crystal & space group & case & theory & remark & result & observed \\
\hline
rhombohedral HgZn₄Se₄Te & R3m & - & MACE-MPA-0+D3(BJ) (machine-learned potential) & - & B_0 54 GPa & - \\
Ir2NiCuAl2 & P4mm & -3.6% uniaxial strain along [110] & LDA & - & mean density of states in a window of roughly ±0.4 eV centred on E_F 0.558 states/eV per atom & - \\
orthorhombic CoIrPt₄ & Cmmm & - & MACE-MPA-0 (machine-learned potential) & - & frequency of the lowest Γ-point optical mode (negative values denote imaginary frequencies) 94.08 cm^-1 & - \\
orthorhombic Ga₅NP₄ & Imm2 & - & PBEsol & doubtful: the gap is so narrow that the bands may be inverted & orientationally averaged effective hole mass (harmonic average) 0.335 m₀ & - \\
trigonal SrCd₂Bi₂ & P3̄m1 & - & r2SCAN & - & calculated density 7.410 g/cc; nearest-neighbor distance averaged over all atoms 3.070 Å; lattice parameter a 4.864 Å; lattice parameter c 7.989 Å; ⟨d⟩ from the Bi site to its 7 NNs 3.183 Å & - \\
cubic Ti₆Ga₂N & Fm3̄m & - & HSE06 & - & cell volume per atom 15 Å^3/atom & - \\
cubic KBaP & F4̄3m & - & CAM-B3LYP & - & computed electronic band gap 4.3 eV & - \\
tetragonal Na₅CuN₂ & I4/mmm & external pressure of 6 GPa & r2SCAN & - & lattice parameter a 6.328 Å; lattice parameter c 7.924 Å; calculated density 2.161 g/cc; nearest-neighbor distance averaged over all atoms 2.070 Å; smallest first-neighbour distance of sodium 2.152 Å; distance from Na to its farthest first-shell neighbor 2.244 Å & - \\
tetragonal CoNi₂Si₂ & I4/mmm & - & WC & - & magnetic moment 0.2 μ_B/atom & - \\
tetragonal Pd₄Ni & I4/mmm & - & PET-OMat-S (machine-learned potential) & - & frequency of the lowest Γ-point optical mode (negative values denote imaginary frequencies) 86.88 cm^-1 & - \\
Zr4FeN2 & Cmcm & no spin & HSE06 & doubtful: it includes the strain energy of another functional's geometry & ΔE relative to the FM-initialized calculation 435.2 meV per Fe atom & - \\
tetragonal Hf₂RhHg₃ & P4mm & - & optB86b-vdW & - & cell volume per atom 20 Å^3/atom & - \\
FeInO4 & I41md & - & HSE06 & doubtful: this method may have relaxed the cell to another structure than the given one & cell volume per atom 12 Å^3/atom & - \\
KAlSe2 & I-42d & - & HSE06 & - & computed direct band gap 3.756 eV & - \\
rhombohedral Rh₄Ru & R3̄m & - & HSE06 & - & mean density of states in a window of roughly ±0.2 eV centred on E_F 0.877 states/eV per atom & - \\
TiNb2Mo & Immm & - & MACE-MPA-0 (machine-learned potential) & - & polycrystalline shear modulus in the Voigt-Reuss-Hill approximation 37.15 GPa; E_Hill 103.0 GPa; Poisson's ratio ν_H in the Hill approximation 0.387; longitudinal wave velocity of the polycrystalline aggregate 5.033 km/s; polycrystalline transverse sound velocity 2.163 km/s; Debye temperature Θ_D from the average sound velocity 281.7 K & TiNb2Mo (alloy, Im-3m): Debye temperature = 322 K (calorimetric, T^3 term of low-temperature heat capacity) \\
rosiaite-type nickel antimonate & P3̄1m & external pressure of 1.5 GPa & LDA & - & maximum atom-resolved spin moment 1.598 μB & NiSb2O6 (P42/mnm) at ambient pressure: ordered moment = 1.6 μB (for Ni, 1.5 K, neutron powder diffraction) \\
orthorhombic Ti₃MoCo₂Si₃ & Amm2 & biaxially strained by -1% in the (001) plane & HSE06 & - & mean density of states in a window of roughly ±0.2 eV centred on E_F 0.363 states/eV per atom; strain energy per atom 3.157 meV per atom; average in-plane stress (tensile positive) -3.886 GPa & - \\
Si2C3 & Imma & +2.4% biaxial strain in the (010) plane & rVV10 & - & strain energy per atom 21.80 meV per atom; average in-plane stress (tensile positive) 12.20 GPa & - \\
monoclinic WIr₂ & C2/m & constrained to the WCo₂ lattice & HSE06 & - & computed electronic band gap 0.0 eV & - \\
TaCoRh6 & P4/mmm & - & LDA & doubtful: it includes the strain energy of another functional's geometry & E_form -0.2 eV atom⁻¹ & - \\
trigonal TiSn₃SSe₇ & P3m1 & external pressure of 2 GPa & rVV10 & - & cell volume per atom 24 Å^3/atom & - \\
Fe2Ni12GaSn & I4/mmm & - & PET-OMat-S (machine-learned potential) & - & frequency of the lowest Γ-point optical mode (negative values denote imaginary frequencies) 106.0 cm^-1 & - \\
cubic EuAg₄Sn & F4̄3m & - & PET-OMat-S (machine-learned potential) & - & longitudinal wave velocity of the polycrystalline aggregate 3.220 km/s; polycrystalline transverse sound velocity 1.594 km/s; Debye temperature Θ_D from the average sound velocity 190.8 K & - \\
orthorhombic BaSr₃SeTe₃ & Amm2 & biaxially strained by +1% in the (010) plane & r2SCAN & - & computed electronic band gap 2.1 eV & - \\
orthorhombic La₂RuFeSi₄ & Amm2 & - & r2SCAN & - & lattice parameter a 4.105 Å; b 4.245 Å; lattice parameter c 17.10 Å; calculated density 6.096 g/cc; nearest-neighbor distance averaged over all atoms 2.552 Å & - \\
MnAgGa2 & P4/mmm & - & PBEsol & - & mean density of states in a window of roughly ±0.2 eV centred on E_F 0.419 states/eV per atom; avg. Fermi velocity v_F 4.325 10⁵ m/s; near-E_F spin polarization 8.30 %; polycrystalline shear modulus in the Voigt-Reuss-Hill approximation 27.46 GPa; E_Hill 76.36 GPa; C11 237.5 GPa & - \\
rhombohedral NiB₂SiO₆ & R3̄ & - & AM05 & - & computed electronic band gap 1.3 eV & - \\
rock-salt strontium oxide & Fm3̄m & - & QSGW & - & computed electronic band gap 6.6 eV & band gap = 5.8 eV \\
Ta5VCr2 & I4/mmm & +4.5% biaxial strain in the (110) plane & MACE-MPA-0 (machine-learned potential) & - & cell volume per atom 17 Å^3/atom & - \\
monoclinic Hf₃Ni₂Si₃Ge & Cm & - & HSE06 & - & cell volume per atom 15 Å^3/atom & - \\
monoclinic In₂AlSb₃ & C2/m & - & HSE06 & - & computed electronic band gap 0.0 eV & - \\